When cadmium tin nitride (CdSnN2) [I-42d] is calculated with hybrid DFT (HSE06), the calculated band gap is 0.6 eV.
We ran r2SCAN+D3(BJ) on Na2Ca2AsP [P-4m2] and found that its calculated band gap is 2.0 eV.
We ran DFT (LDA) on MgHfAs2 [R-3m] and found that its calculated band gap is 0.0 eV.
We ran hybrid DFT (HSE06) on NaH2I [Pmmn] and found that its calculated band gap is 5.0 eV.
We ran DFT (r2SCAN) on Sn3MgSe2Te2 [R3m] and found that its calculated band gap is 0.2 eV.
We ran DFT (LDA) on Ca3PN3 [P4/mmm] (using the Ca3BN3 cell parameters) and found that its calculated band gap is 0.0 eV.
We ran hybrid DFT (HSE06) on B19 VPt [Pmma] (ε_[001] = +4.5%, uniaxial) and found that its calculated band gap is 0.0 eV.
We ran DD-PBE0 on Al2InGa2As5 [Cm] (+1.2% equibiaxial strain in (010)) and found that its calculated band gap is 1.0 eV.
When GaTaO4 [Cmmm] (+3% uniaxial strain along [010], other dimensions held) is calculated with DD-RSH-CAM, the calculated band gap is 4.7 eV. In the lab, unstrained GaTaO4 (P2/c) shows a band gap of 4.61 eV (powder, diffuse reflectance).
When ZrTiSb [P4/nmm] is calculated with HSE12s, the calculated band gap is 0.0 eV.
We ran hybrid DFT (HSE06) on Ba4Ge3O10 [I4/mmm] (uniaxial strain ∥ [110]: +1.5%, transverse dimensions constant) and found that its calculated band gap is 2.0 eV.
When Al2Sn2Si2O11 [P-1] is calculated with PBEsol+D3(BJ), the calculated band gap is 1.6 eV.
When TiNb2Mn3 [P4/mmm] (ε_[100] = +0.5%, uniaxial) is calculated with r2SCAN+rVV10, the calculated band gap is 0.0 eV.
We ran hybrid DFT (HSE06) on rock-salt gallium(II) telluride [Fm-3m] ([001], [110] shear strain component = +6.75%) and found that its calculated band gap is 0.0 eV. Experiment gives unstrained GaTe (layered, C2/m) a band gap of 1.8 eV (0 K).
When chalcopyrite silver aluminium selenide is calculated with DD-PBE0, the calculated band gap is 2.2 eV. Measurements on AgAlSe2 (I-42d) find a band gap of 2.55 eV.
We ran GW (G0W0@HSE06) on Ag4S3O3 [P1] (+1% equibiaxial strain in (100)) (remark: doubtful) and found that its calculated band gap is 0.9 eV.